{"compound": "monoclinic Be2P3SbSn2", "space_group": "C2, no. 5", "method": "GGA-PBEsol", "volume [Å³/atom]": 21.3}
{"compound": "L12 Fe3Ga", "expt.": "volume 12.67 Å³/atom (diffraction)", "method": "HSE", "volume [Å³/atom]": 12.7}
{"compound": "rhombohedral AsCdGaSe", "space_group": "R3m, no. 160", "method": "GGA-PBEsol", "volume [Å³/atom]": 25.2}
{"compound": "rhombohedral Al2Ga5P3Sb4", "space_group": "R3m, no. 160", "method": "GAM", "volume [Å³/atom]": 26.5}
{"compound": "tetragonal Nb6VZn", "space_group": "I4/mmm, no. 139", "method": "HSE", "volume [Å³/atom]": 16.9}
{"compound": "orthorhombic BrF5", "space_group": "Cmc21, no. 36", "method": "PBEsol+D3(BJ)", "volume [Å³/atom]": 13.0}
{"compound": "K3H2F", "space_group": "Immm", "method": "DFT-LDA", "volume [Å³/atom]": 18.7}
{"compound": "Au", "space_group": "Fm-3m", "expt.": "volume 16.96 Å³/atom (diffraction)", "method": "SCAN+rVV10", "volume [Å³/atom]": 17.0}